First-principles data

compound & space group & functional & formation energy [eV per atom] & experiment \\
\hline
hexagonal HfRuSi & No. 189 & DFT (PBE) & -0.92 & - \\
orthorhombic MgO$_4$SiV & No. 74 & r2SCAN meta-GGA & -2.81 & - \\
monoclinic Ba$_2$LiN$_4$Re & No. 11 & r2SCAN meta-GGA & -1.00 & - \\
hexagonal Sb$_2$TcZr$_6$ & No. 189 & r2SCAN meta-GGA & -0.59 & - \\
δ-InNi & No. 221 & r2SCAN meta-GGA & -0.12 & InNi (P6/mmm): formation enthalpy -47.35 kJ/mol (298.15 K, experimental value quoted from Schmid) \\
monoclinic BaMgTe$_2$ & No. 14 & r2SCAN+rVV10 & -1.53 & - \\
orthorhombic CsF$_2$Li & No. 63 & r2SCAN meta-GGA & -2.97 & - \\
orthorhombic BNi$_3$Zn$_2$ & No. 71 & r2SCAN meta-GGA & -0.16 & - \\
rhombohedral AgInS$_2$ & No. 155 & DFT (PBE) & -0.35 & - \\
Sc3MgH6 & P-3m1 & r2SCAN meta-GGA & -0.65 & - \\
monoclinic Cr$_3$O$_8$P$_2$ & No. 5 & r2SCAN+U & -2.24 & - \\
tetragonal BeMn$_2$Ni$_2$ & No. 123 & r2SCAN+rVV10 & -0.27 & - \\